- stannite-type Cu2ZnSnSe4: DFT (PBEsol) (remark: without LO-TO splitting) maximum zone-center phonon frequency (no LO-TO splitting) 223 1/cm; vs lab value: Cu2ZnSnSe4 (I-4): highest zone-centre phonon 236 cm⁻¹ (powder, Raman)
- S2 Se4 Sn1 Zr2 (C2, monoclinic): rVV10 (remark: without LO-TO splitting) maximum zone-center phonon frequency (no LO-TO splitting) 282 1/cm